First-principles data

With r2SCAN meta-GGA, we obtain for LaWN3 in C2221, #20 a cell volume per atom of 21.3 Å³/atom.
Calculations on Ta4C3N in P63/mmc, #194 with r2SCAN meta-GGA yield a mass density of 14.46 g/cm3, an energy relative to competing phases of 64 meV atom⁻¹, an E_coh of 8.22 eV atom⁻¹ and a N(EF) of 0.26 per eV per atom.
Calculations on LaPd3Au2 in P6/mmm, #191 with r2SCAN meta-GGA yield a center of gravity of the occupied Au d-projected DOS of -4.73 eV.
With r2SCAN meta-GGA, we obtain for Ba2SrIrO6 in R-3, #148 a mass density of 6.88 g/cm3 and an E_coh of 5.32 eV atom⁻¹.
With HSE06 hybrid DFT, we obtain for Tl2Cu2HfSe4 in P42/mcm, #132 a theoretical minimum direct band gap of 1.96 eV.
As measured, Sr3GeO (Pnma) has a volume of 25.73 Å³/atom (diffraction). Calculations on antiperovskite Sr3GeO in Pnma, #62 with r2SCAN meta-GGA yield a cell volume per atom of 25.8 Å³/atom.
With r2SCAN meta-GGA, we obtain for NiZr4S8 in P3m1, #156 a magnetization M of 0.00 μB/atom.
In experiments on Cu2HgI4 (I-42m), the band gap is 1.96 eV (film, optical measurement). Calculations on β-Cu2HgI4 with DD-RSH-CAM with spin-orbit coupling yield a theoretical Eg of 2.31 eV.